Computed values

| Compound | Space group | System | Theory | Remark | Result | measured |
|---|---|---|---|---|---|---|
| hexagonal HCdOCl(11-20) surface | P63mc, No. 186 | 7.3 Å thick | r²SCAN+rVV10 | doubtful: it includes the strain energy of another functional's geometry | surface energy 0.59 J m⁻² | - |
| face-centered cubic Cu(111) surface | - | 10.5 Å thick | GGA-PBE | - | near-Fermi-level density of states (DOS, window half-width ≈ 0.2 eV) 0.326 states/eV per atom | - |
| Ti2HfCN2 | I4/mmm | neutral Ti vacancy, 30-atom cell | GGA-PBEsol | - | average outward displacement of the defect's nearest neighbors 0.113 Å; maximum host-atom displacement 0.156 Å | - |
| LuYNi2In | Amm2 | (010) surface, 3.8 Å film | GGA-PBEsol | - | average nearest-neighbor distance 2.486 Å; vertical distance between the film's topmost and bottommost nuclei 2.352 Å; smallest interatomic separation 2.395 Å | - |
| tetragonal MoTiN(100) surface | I-4m2, No. 119 | 8.5 Å thick | r²SCAN | - | near-Fermi-level density of states (DOS, window half-width ≈ 0.2 eV) 0.674 states/eV per atom | - |
| monoclinic ZnMg3Ge4O12 | C2, No. 5 | - | SevenNet-l3i5 (machine-learned potential) | - | formation energy -1.99 eV/atom | - |
| monoclinic ordered Ta0.4Nb0.6N | C2, No. 5 | - | PET-OMat-S (machine-learned potential) | - | formation energy -1.17 eV/atom | - |
| hexagonal Co6TiGe6(10-11) surface | P6/mmm, No. 191 | 3.8 Å thick | GGA-PBE | - | average nearest-neighbor distance 2.317 Å; vertical distance between the film's topmost and bottommost nuclei 4.065 Å; smallest interatomic separation 2.226 Å | - |
| rhombohedral PdFe(11-20) surface | R-3m, No. 166 | 6.8 Å thick | GGA-PBE | - | average nearest-neighbor distance 2.572 Å; vertical distance between the film's topmost and bottommost nuclei 5.431 Å; smallest interatomic separation 2.459 Å | - |
| monoclinic Al5GaP2As4 | Cm, No. 8 | - | MACE-MPA-0+D3(BJ) (machine-learned potential) | - | formation energy -0.45 eV/atom | - |
| orthorhombic MoW2Ta(010) surface | Cmm2, No. 35 | 6.8 Å thick | r²SCAN | doubtful: it includes the strain energy of another functional's geometry | surface energy 3.24 J m⁻² | - |
| PtS2 | P-3m1 | sheet, 1 layer | GGA-PBE | doubtful: it includes the strain energy of another functional's geometry | formation energy -0.42 eV/atom | - |
| Al4B4N4As3P | P-6m2 | - | PET-OMAD-S (machine-learned potential) | doubtful: it includes the strain energy of another functional's geometry | formation energy -0.23 eV/atom | - |
| monoclinic Mo4Se4TeS3 | Cm, No. 8 | neutral sulfur-on-selenium antisite defect (site 3 of 4), cell size N_atoms = 24 | PBE0@PBE | - | calculated widest DOS gap near the Fermi level EF 1.733 eV; calculated electronic gap between occupied and empty levels 1.733 eV | - |
| orthorhombic Ga3Pt5 | Cmmm, No. 65 | gallium-site zinc (next to 2 Ga and 10 Pt), on 1 of 12 sublattice sites | GGA-PBEsol | - | near-Fermi-level density of states (DOS, window half-width ≈ 0.4 eV) 0.280 states/eV per atom | - |
| PbCdTe2 | R3m | - | GLLB-SC | - | directional harmonic mean hole mass ⟨1/mh*⟩⁻¹ 0.462 m_e | - |
| cubic SnZn4SiO8 | F-43m, No. 216 | neutral hydrogen interstitial defect, cell size N_atoms = 28 | GGA-PBE | - | maximum host-atom displacement 0.424 Å | - |
| In2SeS | P3m1 | sheet, 2 layers | optB88-vdW | - | cleaving energy 0.31 J m⁻² | - |
| monoclinic Cd2MgC3N6 | C2/m, No. 12 | - | r²SCAN | - | calculated direct band gap 3.011 eV | - |
| ilmenite-type ZnSnO3 | R-3 | Ge substituting for Sn, 1 in 8 | LDA | doubtful: it includes the strain energy of another functional's geometry | energy of substitution -0.47 eV | - |
| monoclinic Sn2VS3Se3 | Cm, No. 8 | - | LDA | doubtful | atomic volume 21.9 Å^3/atom | - |
| pyrite-type SiP2 | Pa-3 | (001) surface, 8.5 Å film | PET-OMat-S (machine-learned potential) | - | surface energy 0.51 J m⁻² | - |
| tetragonal TlSe | I4/mcm, No. 140 | - | rev-vdW-DF2 | - | atomic volume 29.4 Å^3/atom | volume 28.02 Å³/atom (diffraction) |
| Ta2NbN3 | Amm2 | Cl substituting for N (next to 2 Nb and 4 Ta), 1 in 15 | r²SCAN | - | energy of substitution 5.58 eV | - |
| monoclinic ordered Ga0.875Al0.125N | Cm, No. 8 | - | GGA-PBEsol | - | calculated widest DOS gap near the Fermi level EF 2.126 eV; calculated electronic gap between occupied and empty levels 2.126 eV | - |
| ScZr | P3m1 | - | GGA-PBE | - | near-Fermi-level density of states (DOS, window half-width ≈ 0.4 eV) 1.399 states/eV per atom | - |
| Ga2InBAs4 | Pm | Ge substituting for Ga (site 1 of 2), 1 in 8 | GGA-PBEsol | - | calculated electronic gap between occupied and empty levels 0.000 eV | - |
| 2H-WTe2 | - | two-dimensional structure, 2-layer-thick film | rev-vdW-DF2 | - | IP 4.88 eV | - |
| antifluorite PtK2Cl6 | - | potassium-site strontium, on 1 of 8 sublattice sites | GGA-PBEsol | - | a-axis lattice constant 9.625 Å; doped-site bond distance d_avg, averaged over the 12 nearest neighbours 3.276 Å; lattice volume change on a per-atom basis -2.635 % | - |
| cubic Ni3CoSi8 | Pm-3m, No. 221 | silicon-site bismuth, on 1 of 16 sublattice sites | rSCAN | doubtful: it includes the strain energy of another functional's geometry | energy of substitution 3.55 eV | - |
| monoclinic YCl3 | C2/m, No. 12 | two-dimensional structure, 2-layer-thick film | HSE06@PBE | - | calculated Eg 6.40 eV | - |
| BaCa2F6 | Immm | (010) surface, 11.7 Å film | HSE06@PBE | - | conduction band minimum below the vacuum level 1.60 eV | - |